compound  space group  case  observed  theory  remark  result
A-type gadolinium(III) oxide  -  (11-20) surface, 7.4 Å slab  bulk Gd2O3 (Ia-3): band gap 5.2 eV  GGA-PBEsol  -  theoretical band gap 2.3 eV
Ca$_{5}$MgGa$_{2}$  Fmmm  point defect V$_{\mathrm{Ga}}$ (q = 0), 32 atoms per supercell  -  r2SCAN+rVV10+SOC  -  density of states within about 0.4 eV of the Fermi level 0.823 states/eV per atom
NbV$_{4}$W$_{5}$  P4/mmm  (110) surface, 4.4 Å slab  -  GGA-PBEsol  -  work function 4.7 eV
CoNi$_{6}$Ge  Amm2  far configuration  -  HSE06  doubtful: the run may have ended in a false, metastable or unconverged electronic or spin state  density of states within about 0.4 eV of the Fermi level 0.272 states/eV per atom; spin polarisation near the Fermi level -22.42 %; net spin moment of the cell 12.35 μB
ordered Ag$_{2}$CdSnTe$_{3.75}$Se$_{0.25}$  Cm  -  -  HSE06  -  lattice constant a 27.43 Å; lattice constant b 9.154 Å; lattice constant c 9.125 Å
B$_{4}$As$_{3}$P  P-43m  -  -  MACE-MPA-0 (machine-learned potential)  -  longitudinal speed of sound in a polycrystal 7.813 km/s; transverse speed of sound in a polycrystal 4.227 km/s; elastic Debye temperature 593.0 K
Hf$_{3}$S$_{3}$Se$_{2}$Te  R3  -  -  LDA  doubtful: it includes the strain energy of another functional's geometry  energy of formation -1.5 eV per atom
Sn2GeSi3N8  R3m  -  -  r²SCAN  -  lattice constant a 5.802 Å; lattice constant c 14.59 Å
MoO2Cl2  -  sheet  -  HSE06  -  ionization potential 9.1 eV
Y$_{4}$SiSb$_{2}$  I-42d  point defect Lu$_{\mathrm{Y}}$, 1 in every 16 substituted  -  GGA-PBEsol  -  substitution energy 0.3 eV
ZrPtPdIn  F-43m  (110) surface, 6.9 Å film  -  HSE06  -  theoretical band gap 0.0 eV
RbK2P  Fm-3m  (110) surface, 11.2 Å film  -  r²SCAN  -  surface energy 0.3 J/m²
MgSc$_{3}$S  Pm-3m  -  -  r²SCAN  -  energy of formation -0.8 eV per atom
InSn$_{2}$  I4/mmm  -  -  WC  doubtful  mean Fermi velocity 10.75 10⁵ m/s
Zr3PdNiCuAl3  P-6  neutral Pd-on-Al antisite, 27-atom cell  -  HSE06  -  density of states within about 0.4 eV of the Fermi level 0.538 states/eV per atom
Ba$_{2}$LaAg$_{5}$S$_{6}$  C2/m  -  a = 13.909, b = 4.229, c = 11.213 Å (single crystal, 115 K, single-crystal X-ray diffraction, on the paper's own axes)  r²SCAN  -  lattice constant a 14.02 Å; lattice constant b 4.263 Å; lattice constant c 11.25 Å
Rh$_{3}$Ga  Pm-3m  (311) surface, 11.4 Å slab  -  BEEF-vdW  doubtful: it includes the strain energy of another functional's geometry  surface energy 1.8 J/m²
SrCuNiF$_{6}$  C2  (100) surface, 8.1 Å slab  -  r2SCAN+rVV10  -  surface energy 0.7 J/m²
ZrSnS$_{2}$Se$_{2}$  -  point defect Al$_{\mathrm{Sn}}$ in a sheet, with 16.7% aluminum and -0.5% equibiaxial strain in the sheet plane  -  GGA-PBEsol  doubtful  work function 6.2 eV
FeCo2Pt  P4mm  neutral Fe vacancy, 32-atom cell, from the pure elements  -  optPBE-vdW  doubtful: it includes the strain energy of another functional's geometry  defect formation energy 1.4 eV
LaAgMoWO$_{8}$  I-4  -  -  GGA-PBEsol  -  energy of mixing from LaAgMo2O8 and LaAgW2O8 in the I-4 structure -1.106 meV/atom; hole mass (harmonic mean over directions) 5.296 m_e
Sc$_{2}$Rh$_{4}$Pt$_{2}$B  I4/mmm  (101) surface, 13.8 Å slab  -  GGA-PBEsol  -  surface energy 2.3 J/m²
HfZr$_{2}$N  Immm  point defect V$_{\mathrm{Hf}}$ (q = 0), 36 atoms per supercell  -  GGA-PBEsol  -  density of states within about 0.4 eV of the Fermi level 0.668 states/eV per atom
PdCo$_{7}$Si$_{2}$Ge$_{2}$  Pm  point defect V$_{\mathrm{Ge}}$ (q = 0) (site 2 of 2), 24 atoms per supercell  -  r²SCAN  -  mean outward shift of the defect site's first shell of neighbours -0.084 Å; largest shift of a host atom 0.340 Å
Mg2Pd9In  P4/mmm  Sn substituting for In, 1 in 4  -  r²SCAN  -  lattice constant a 3.971 Å; lattice constant c 11.77 Å; mean distance from the doped site to its 12 nearest neighbours 2.810 Å; change in volume per atom 0.012 %
ordered Ga$_{0.8}$Al$_{0.2}$As  Imm2  (100) surface, 4.0 Å slab  -  r²SCAN  -  surface energy 0.6 J/m²
Co$_{3}$NiCu$_{3}$  Imm2  (010) surface, 3.5 Å slab  -  GGA-PBEsol  -  density of states within about 0.2 eV of the Fermi level 0.958 states/eV per atom; spin polarisation near the Fermi level -65.56 %; largest spin moment on one atom 1.847 μB
CdSn7O8  Pmm2  neutral H interstitial, 32-atom cell  -  vdW-DF-C09  -  density of states within about 0.4 eV of the Fermi level 0.092 states/eV per atom
Sn$_{5}$Ge$_{5}$Si$_{2}$  P3m1  point defect Pb$_{\mathrm{Ge}}$ (site 1 of 5), 1 in every 15 substituted  -  r2SCAN+rVV10+SOC  -  substitution energy 0.7 eV
SrIn$_{8}$  I4/mmm  point defect Sr$_{\mathrm{In}}$ (q = 0) (next to 11 In and 1 Sr), In-rich limit, 27-atom supercell  -  HSE06  doubtful: it includes the strain energy of another functional's geometry  defect formation energy 0.6 eV
ordered Ga$_{0.8}$Al$_{0.2}$P$_{0.8}$As$_{0.2}$  I-4m2  (100) surface, 3.9 Å slab  -  GGA-PBEsol  -  electron affinity 3.6 eV
Ba2Sr2SnS5  Cm  -  -  r²SCAN  doubtful  reflectance at 589 nm 27.47 %; extinction coefficient at 589 nm 1.422